| compound | symmetry | case | measured | method | volume [Å^3/atom] |
|---|---|---|---|---|---|
| BaCrSb2 | I4/mmm, no. 139 | -1.5% uniaxial strain parallel to [001] | - | DFT-PBE | 30 |
| ordered Sn0.3Ge0.3Si0.4 | Imm2, no. 44 | - | - | PET-OMAD-S (machine-learned potential) | 25 |
| CoCl2 | C2/m | - | CoCl2 (R-3m): volume 21.09 Å³/atom (diffraction) | r2SCAN+rVV10 | 20 |
| ZrNbCSi | R3m, no. 160 | - | - | DFT-PBE | 15 |